Simulation summary

| compound | symmetry | system | method | result | experiment |
|---|---|---|---|---|---|
| Sr2TeBr2 | P-3m1 | - | r²SCAN+rVV10 | calculated direct band gap 3.655 eV | - |
| ZrSnTe4 | Cmc21 | sheet, 1 layer | r²SCAN+rVV10 | calculated direct band gap 1.028 eV | - |
| powellite (CaMoO4) | - | - | HSE06@PBE | calculated direct band gap 5.234 eV | band gap = 3.79 eV (tetragonal scheelite, powder, UV-vis diffuse reflectance) |
| BiSb3Se4Te2 | Cm | - | r²SCAN+rVV10 | calculated direct band gap 0.668 eV | - |
| HfZrS2Se2 | Pm | two-dimensional structure, number of layers: 1 | HISS | calculated direct band gap 1.845 eV; hole effective mass mh* harmonically averaged over directions 0.234 m0 | - |
| HfTiS4 | C2/m | - | HISS | calculated direct band gap 1.527 eV; hole effective mass mh* harmonically averaged over directions 0.329 m0 | - |
| Li3AlGa2O6 | Cm | (010) facet, film thickness 13.8 Å | HSE06 hybrid DFT | calculated direct band gap 3.297 eV | - |
| FrLuS2 | P63/mmc | (11-20) facet, film thickness 7.9 Å | HSE06 hybrid DFT | calculated direct band gap 3.143 eV | - |